Calculated properties

Ag2NiCr3O8 [R-3m]; PBE+U; largest atomic spin magnetic moment 2.830 μB
wurtzite indium(III) arsenide [P6_3mc, #186], +1% biaxial strain in the (0001) plane; GFN1-xTB (tight binding) (remark: without LO-TO splitting); ω_max(Γ) 229 cm⁻¹; vs measured: InAs (P63mc): highest zone-centre phonon 217.2 cm⁻¹ (nanostructure, 78 K, Raman scattering)